We ran r²SCAN on CeCo2Zn in P63/mmc and found that its ρ_calc is 8.50 g/cm³, its energy relative to competing phases is 102 meV/atom, its E_coh per atom is 3.85 eV/atom and its electronic DOS g(EF) is 1.07 per eV per atom.
We ran r2SCAN+D4 on PuBr2Cl2 in Cmmm and found that its E_form is -1.81 eV/atom.
When Mg3Te2Se in Cc is calculated with HSE, the calculated band gap is 3.20 eV.
We ran derived from r2SCAN and from AFQMC on cohesion (with the RPA's size correction) on SrTiN2 in P4/nmm and found that its cohesive energy per unit volume (AFQMC) is 0.3765 eV/Å³.
We ran r²SCAN on Ga5In2Mg4 in P2/m and found that its ρ_calc is 5.12 g/cm³, its energy relative to competing phases is 64 meV/atom, its E_coh per atom is 2.44 eV/atom and its electronic DOS g(EF) is 0.35 per eV per atom.
When ordered Sr0.5Ca0.5F2 in I4_1/amd is calculated with diffusion Monte Carlo on cohesion (with LDA's fixed nodes, against r2SCAN), the DMC correction to the cohesive energy is -0.08 eV/atom.
When the (101) surface of Mg3TeSe2 in Cc is calculated with r2SCAN+rVV10, the surface energy per unit area is 0.56 J m⁻².
We ran r²SCAN on Hg-1212 in P4/mmm and found that its ρ_calc is 6.41 g/cm³, its energy relative to competing phases is 0 meV/atom and its E_coh per atom is 4.51 eV/atom.
When CsAsO3 in Pbcm is calculated with HSE, the calculated minimum direct band gap is 5.46 eV, the ρ_calc is 3.59 g/cm³ and the energy relative to competing phases is 11 meV/atom.
When TiP-type zirconium monophosphide is calculated with r²SCAN, the ρ_calc is 5.42 g/cm³, the energy relative to competing phases is -266 meV/atom, the E_coh per atom is 6.10 eV/atom and the electronic DOS g(EF) is 0.31 per eV per atom. Measurements on it find a density of 5.57 g/cm³ (β, X-ray).
We ran AFQMC on the volume (with the RPA's size correction and r2SCAN's curve) on AlLiRb2F6 in Fm-3m and found that its B_AFQMC is 52 GPa and its volume from auxiliary-field quantum Monte Carlo is 12.97 Å³ per atom.
When TiPrN2 in Pmmn is calculated with r²SCAN, the bulk modulus B0 is 177 GPa.
We ran r2SCANh on VTi15O24 in P1 and found that its ρ_calc is 4.56 g/cm³ and its energy relative to competing phases is 7 meV/atom.
We ran r2SCAN+U on the (010) surface of FeSbO3 in Pnma (remark: perhaps lowered by a distortion) and found that its surface energy per unit area is 0.43 J m⁻².
When the (0001) surface of ZrFe6Sn6 in P6/mmm is calculated with r²SCAN, the WF is 4.77 eV.
We ran r²SCAN on HgRhLa (101) in Cmcm and found that its WF is 3.39 eV.
We ran r²SCAN on MnOs in Pmma and found that its calculated band gap is 0.00 eV.
We ran AMSET (on r2SCAN's bands) on chalcopyrite MgSiAs2 in I-42d and found that its electron mobility μn in the solar cell is 391.5 cm² V⁻¹ s⁻¹ and its hole mobility in the cell is 327.6 cm² V⁻¹ s⁻¹.
We ran r²SCAN on C14 Fe2Sc in P6_3/mmc and found that its maximum on-site magnetic moment is 2.49 μB, its μ0M is 0.91 T, its magnitude of the spin polarisation P at the Fermi energy is 50 % and its E(lowest non-FM order) − E(FM) is 102 meV per magnetic atom. Experimentally, Fe2Sc (P63/mmc) has a net moment of 0.967 μB/atom (at 4.2 K, by magnetometry).
When yttrium orthoferrite in R-3c is calculated with HSE, the HSE06 mean altermagnetic band splitting is 0.021 eV.
We ran r²SCAN on gallium(III) sulfide (21-31) in R-3c (remark: perhaps lowered by a distortion) and found that its surface energy per unit area is 0.21 J m⁻².
When barium hydrosulfide in P-3m1 is calculated with r2SCAN+rVV10, the volume per atom is 24.6 Å³ per atom.
When Ga2GeSe in I-42d is calculated with HSE, the calculated minimum direct band gap is 1.28 eV.
When Ag2BeSiTe4 in I-4 is calculated with HSE, the calculated minimum direct band gap is 1.86 eV.